Calculated properties

Crystal	Symmetry	System	Theory	V/N [Å3/atom]	experiment
hcp Ag	P63/mmc	-	DFT (r2SCAN)	17.3	volume 17.81 Å³/atom (diffraction)
Cu₂CdGeS₃Se	Cm	-	DFT (PBEsol)	20.1	-
SrMgAu₂In₂	P3̄m1	-	HSEsol+SOC	23.5	-
Cr3Si-type Nb₃Rh	-	ε_biax = -2% in the (111) plane	MS1	16.6	unstrained Nb3Rh (Pm-3n): volume 16.73 Å³/atom (diffraction)
Zn₂SnSiO₆	R3	-	DFT (r2SCAN)	9.8	-
ZnCd₂STe₂	C222	-	DFT (r2SCAN)	26.5	-
Sc₂SeS	R3m	-	PET-OMAD-S (machine-learned potential)	18.5	-
TaNbMo₃	I4mm	-	LAK	17.3	-
Cd5SSe3Te	R3m	+1.2% uniaxial strain along [11-20]	PET-MAD-S 1.6 (machine-learned potential)	29.4	-
BaPdAgGa	R3m	-	MACE-MPA-0 (machine-learned potential)	25.9	-
MgYCuZn	F4̄3m	-	DFT (r2SCAN)	18.8	-
LiGeP	R3m	-	PET-OMat-S (machine-learned potential)	18.8	-
Ag₃NbS₂TeSe	Cm	ε_biax = +2% in the (001) plane	SevenNet-0 (machine-learned potential)	30.7	-
LaTeF	P4/nmm	-	DFT (r2SCAN)	23.6	-
SnPbGe₄	Imm2	-	DFT (r2SCAN)	27.5	-
Ba₂SiO₄	I4/mmm	-	DFT (PBEsol)	13.8	Ba2SiO4 (Pnma): volume 15.84 Å³/atom (diffraction)
In₄As₃Sb	R3m	ε_biax = -1.5% in the (0001) plane	N12	29.1	-
Ba₂ZrTiN₄	P4mm	ε_biax = -1.2% in the (001) plane	DFT-LDA	16.1	-
Ga₅AlP₃N₃	P3m1	-	r²SCAN+D3(BJ)	15.4	-
Ti₂RuPdGa₂	P6̄m2	P = 12 GPa	hybrid DFT (HSE06)	13.9	-
LuAlCl₆	C2	-	HSE06+D3	26.6	-
InSbO₄	Cmcm	-	DFT (PBEsol)	14.5	-
fluorite-type AuIn₂	-	-1.6% [111] uniaxial strain	PET-OMAD-S (machine-learned potential)	23.2	unstrained AuIn2 (Fm-3m): volume 22.91 Å³/atom (diffraction)
InSbSe3	Cmc21	-	HSE06+D3(BJ)	25.2	-
Zr₂S₃Se	C2/m	-	PET-MAD-S 1.6+D3(BJ) (machine-learned potential)	24.0	-
In₂GaNSb₂	P3m1	-	DFT (r2SCAN)	26.0	-
Ta4Cr	R-3m	-	hybrid DFT (HSE06)	16.8	-
chalcopyrite CuInS₂	I4̄2d	-	DFT (r2SCAN)	21.2	volume 21.04 Å³/atom (diffraction)
TaCoNi2	Fmmm	-	DFT (PBEsol)	11.8	-
Sc₂SnSb	R3̄m	-	DFT (PBEsol)	24.4	-
TaS2IBr	P-1	-	rVV10	26.9	-
Heusler NbCo₂Al	-	-	hybrid DFT (HSE06)	13.2	-